First-principles data

Q: What does MACE-MPA-0+D3(BJ) (machine-learned potential) give for Al2 S1 Se1 [R3m]?
A: The average volume per atom is 22.7 Å3/atom.

Q: What does GGA-PBE give for hafnium [Cmcm]?
A: The average volume per atom is 22.4 Å3/atom.
In the lab, Hf (P63/mmc) shows a volume of 22.35 Å³/atom (diffraction).

Q: What does rev-vdW-DF2 give for 3R-MoSe2 [R3m]?
A: The average volume per atom is 20.5 Å3/atom.

Q: What does PET-MAD-S 1.6+D3(BJ) (machine-learned potential) give for Cl2 Hf1 N2 Zr1 [R3m]?
A: The average volume per atom is 17.2 Å3/atom.

Task: estimate the GGA-PBE result for Al4 In1 N10 Sc4 Y1 [P-1].
Answer: average volume per atom 10.9 Å3/atom

Task: estimate the SevenNet-0 (machine-learned potential) result for LaScBiAlO6 [R3].
Answer: average volume per atom 13.4 Å3/atom

Q: What does PET-OMAD-S (machine-learned potential) give for Si1 Sn1 [Pmma]?
A: The average volume per atom is 26.6 Å3/atom.

Task: estimate the DFT-LDA result for LiNbO2 [P63/mmc].
Answer: average volume per atom 9.1 Å3/atom
In experiments on it, the volume is 9.66 Å³/atom (diffraction).